Compound & Space group & Case & Theory & Remark & Result & experimental value \\
\hline
GeSi₂Te₃ & R3m & - & HSE06 & - & computed band gap 0.0 eV & - \\
Nb₃MoMn₈Sn₄ & Pm3̄m & (211) surface plane & r2SCAN & - & surface energy 1.5 J/m2 & - \\
SrMgSi₂F₁₂ & P3̄ & - & G0W0 with the Bethe-Salpeter equation (from r²SCAN) & - & computed optical gap by G0W0 and the Bethe-Salpeter equation 11.54 eV; energy of the lowest direct exciton by G0W0 and the Bethe-Salpeter equation 11.58 eV; computed binding energy of the exciton that the optical gap counts 1.64 eV & - \\
MoNi₂P₃ & P6̄m2 & - & r²SCAN+rVV10 & - & magnetic moment 0.0 μB/atom & - \\
Y₂O₃ & Fddd & - & r2SCAN & - & computed band gap 4.3 eV & Y2O3 (Ia-3): band gap 5.6 eV (approximate) \\
LuMgTiH₇ & C2/m & - & r²SCAN+rVV10 & - & magnetic moment 0.0 μB/atom & - \\
VPdSi & Pnma & double counting: fixed, bands: pbesol, kelvin: 600 & PBEsol+DMFT at 600 K with a fixed double counting, paramagnetic & - & paramagnet's gap by DMFT 0.0 eV; mass enhancement by DMFT 2.08; electronic heat capacity coefficient γ by DMFT, per formula unit 13.9 mJ/(mol K²); paramagnet's largest lasting local moment along one axis by DMFT 1.09 μB; largest instantaneous local moment along one axis by DMFT 2.23 μB & - \\
Te₂SO₃ & P2₁ & - & r²SCAN+rVV10 & - & volume 19 Å³/atom & - \\
PdPb₂Se & R3̄m & - & r²SCAN+rVV10 & - & bulk modulus 65 GPa & - \\
Ni₄V₄SbTe₇ & Pm & - & r²SCAN+rVV10 & - & magnetic moment 0.0 μB/atom & - \\
Hf₈CrB₁₈ & R3̄m & - & r2SCAN & - & shear modulus 238 GPa; Young's modulus 540 GPa & - \\
VSbO₄ & I4₁md & - & r²SCANh & - & magnetic moment 0.3 μB/atom & - \\
Ba₂MnAlN₃ & P2₁ & - & r2SCAN & - & formation energy -0.8 eV/atom & - \\
DyYb & P-6m2 & - & r2SCAN & 4f moments left out & largest atomic moment 0.27 μB; magnetisation 0.00 T; size of the spin polarisation at Fermi level 0.00 %; lead of parallel spins over the best other order -14.1 meV per magnetic atom & - \\
Na6Li6Hf4Ti3S18 & P-1 & (001) surface & r2SCAN & - & work function 1.6 eV & - \\
Li₃Pt₄H₁₂ & Im3̄m & - & r2SCAN & - & formation energy -0.3 eV/atom & - \\
PdZrF₈ & P2₁/c & - & r²SCAN+rVV10 & - & density 4.95 g/cm³; energy above competing phases 76 meV/atom; cohesive energy 4.41 eV/atom & - \\
ordered In₀.₄Ga₀.₆N & Cmc2₁ & - & r2SCAN & - & formation energy -0.4 eV/atom & - \\
GdVB₄ & P6/mmm & - & r2SCAN & - & formation energy -0.7 eV/atom & - \\
TiGa₃Si₂ & Cmc2₁ & - & r2SCAN & - & density 5.30 g/cm³; energy above competing phases 73 meV/atom; cohesive energy 3.96 eV/atom; states at Fermi level 0.31 per eV per atom & - \\
In & Cmce & no spin & r2SCAN & - & density 6.60 g/cm³; cohesive energy 2.42 eV/atom; states at Fermi level 0.219 per eV per atom & In (I4/mmm): density 7.289 g/cm³ (293 K), cohesive energy 238.1 kJ/mol (enthalpy of formation of monatomic gas at 298 K) \\
Rh₂O₃ & Immm & (001) surface plane & r2SCAN & - & surface energy 1.1 J/m2 & - \\
InC₂ & P4₂/mmc & - & r²SCAN+rVV10 & - & magnetic moment 0.0 μB/atom & - \\
tetragonal Cu₃AsS₄ & - & - & HSE06 & - & computed least direct gap 0.90 eV & band gap 1.2 eV \\